Simulation summary

Compound	Space group	Case	lab value	Method	Remark	Enthalpy of formation [eV/atom]
tetragonal FeNaNb2O6	P4/mmm	-	-	LAK	doubtful: it includes the strain energy of another functional's geometry	-2.2
hexagonal LuS	P6_3/mmc	-	LuS (Fm-3m): formation enthalpy -416.6 kJ/mol (powder, 298 K, Knudsen effusion mass spectrometry with Gibbs-Duhem integration)	GGA-PBE	-	-1.8
trigonal ordered Ga0.25In0.75N	P3m1	-	-	PET-MAD-S 1.6 (machine-learned potential)	-	-0.2
orthorhombic NO2SrTa	Pmc2_1	-	-	GGA-PBEsol	-	-2.5
α-Ca2O4Si	P-3m1	-	Ca2O4Si (β (larnite), P21/c): formation enthalpy -2255 kJ/mol, or -3.339 eV/atom (298.15 K)	GGA-PBEsol	-	-3.0
zircon-type ScPO4	I41/amd	-	-	GGA-PBEsol	-	-3.0
monoclinic ordered W0.25Mo0.75Te2	Pm	-	-	MACE-MPA-0 (machine-learned potential)	doubtful: it includes the strain energy of another functional's geometry	-0.2
tetragonal O5SnW	I4mm	-	-	WC	-	-1.7
rhombohedral CdMnS2	R-3m	-	-	MACE-MPA-0 (machine-learned potential)	-	-0.5
rhombohedral CSZn3	R32	-	-	rev-vdW-DF2	-	0.1
Sc3In2Al3N8	Cm	Cm order with 67% unlike pairs	-	PET-OMAD-S+D3(BJ) (machine-learned potential)	-	-1.2
tetragonal Al8Fe4Y	I4/mmm	-	-	r²SCAN	doubtful: it includes the strain energy of another functional's geometry	-0.4
monoclinic GeHfS6Si	P2	-	-	GGA-PBE	-	-0.5
hexagonal Fe5Si3	P6_3/mcm	-	formation enthalpy -245 kJ/mol (298 K)	r²SCAN	doubtful: it includes the strain energy of another functional's geometry	-0.2
orthorhombic AlIn3N6Y2	Amm2	-	-	PET-MAD-S 1.6 (machine-learned potential)	-	-0.8
hexagonal GeInLa	P-6m2	-	-	GGA-PBEsol	-	-0.6